{"compound": "hexagonal ThAu2", "space_group": "P6/mmm", "system": "at 3 GPa", "method": "WC", "density of states within about 0.2 eV of the Fermi level [states/eV per atom]": 0.608}
{"compound": "TaWS2Te2", "system": "freestanding sheet", "method": "PBEsol", "density of states within about 0.2 eV of the Fermi level [states/eV per atom]": 0.717}
{"compound": "tetragonal Mn2Au", "space_group": "I4/mmm", "method": "PBEsol", "remark": "not the ground state", "density of states within about 0.2 eV of the Fermi level [states/eV per atom]": 0.758, "mean Fermi velocity [10⁵ m/s]": 3.388, "spin polarisation near the Fermi level [%]": 23.64, "largest spin moment on one atom [μB]": 3.218, "observed": "ordered moment = 4.56 μB (single crystal, for Mn, 295 K, single-crystal neutron diffraction)"}
{"compound": "AgFeO2", "space_group": "R-3m", "method": "PBEsol", "density of states within about 0.2 eV of the Fermi level [states/eV per atom]": 0.849, "mean Fermi velocity [10⁵ m/s]": 1.219, "spin polarisation near the Fermi level [%]": -89.04, "largest spin moment on one atom [μB]": 1.054}
{"compound": "trigonal WMoN2", "space_group": "P-3m1", "method": "PBE", "density of states within about 0.2 eV of the Fermi level [states/eV per atom]": 0.448, "mean Fermi velocity [10⁵ m/s]": 7.227}
{"compound": "tetragonal MgLa2Ge2", "space_group": "P4/mbm", "method": "LDA", "density of states within about 0.2 eV of the Fermi level [states/eV per atom]": 0.385}
{"compound": "cubic PtIn2", "space_group": "Fm-3m", "method": "PBEsol", "density of states within about 0.2 eV of the Fermi level [states/eV per atom]": 0.379, "mean Fermi velocity [10⁵ m/s]": 11.33, "shear modulus (Hill average) [GPa]": 30.83, "Young's modulus (Hill average) [GPa]": 84.51, "elastic constant C11 [GPa]": 146.4, "elastic constant C12 [GPa]": 89.92}
{"compound": "Cu2Sb-type manganese aluminum germanide", "space_group": "P4/nmm", "method": "PBEsol", "density of states within about 0.2 eV of the Fermi level [states/eV per atom]": 0.543, "spin polarisation near the Fermi level [%]": -44.93, "largest spin moment on one atom [μB]": 1.795, "observed": "ordered moment = 1.7 μB (Cu2Sb type, for Mn, M(I) site)"}
{"compound": "MoReS2Te2", "space_group": "P3m1", "method": "optB88-vdW", "density of states within about 0.2 eV of the Fermi level [states/eV per atom]": 0.443}
{"compound": "hexagonal TaWAs2Cl2", "space_group": "P-6m2", "system": "at 8 GPa", "method": "LDA", "density of states within about 0.2 eV of the Fermi level [states/eV per atom]": 0.481}
{"compound": "ScNi2Si2", "space_group": "I4/mmm", "system": "on the lattice of LaNi2Si2", "method": "PBEsol", "density of states within about 0.2 eV of the Fermi level [states/eV per atom]": 0.651, "Drude plasma energy (mean over directions) [eV]": 4.728, "Drude plasma energy (in the basal plane) [eV]": 4.319, "Drude plasma energy (along c) [eV]": 5.455, "resistivity times mean free path, ρλ (mean over directions) [10⁻¹⁶ Ω m²]": 11.05, "resistivity times mean free path, ρλ (in the basal plane) [10⁻¹⁶ Ω m²]": 12.63}
{"compound": "monoclinic W2Mo5", "space_group": "C2/m", "system": "at 7.5 GPa", "method": "PBEsol", "density of states within about 0.2 eV of the Fermi level [states/eV per atom]": 0.557}
{"compound": "tetragonal Hf2ZrNb2N5", "space_group": "I4mm", "method": "PBE", "density of states within about 0.2 eV of the Fermi level [states/eV per atom]": 0.353}
{"compound": "rhombohedral GeSb2Te4 (GST124)", "space_group": "R-3m", "system": "+1% uniaxial strain along [1-100]", "method": "PBEsol", "remark": "doubtful", "density of states within about 0.2 eV of the Fermi level [states/eV per atom]": 0.326}
{"compound": "trigonal AgCu2Au", "space_group": "P3m1", "method": "r2SCAN", "density of states within about 0.2 eV of the Fermi level [states/eV per atom]": 0.271, "mean Fermi velocity [10⁵ m/s]": 11.86}
{"compound": "CsCl-type ZrRh", "method": "PBE", "density of states within about 0.2 eV of the Fermi level [states/eV per atom]": 0.958, "mean Fermi velocity [10⁵ m/s]": 5.429}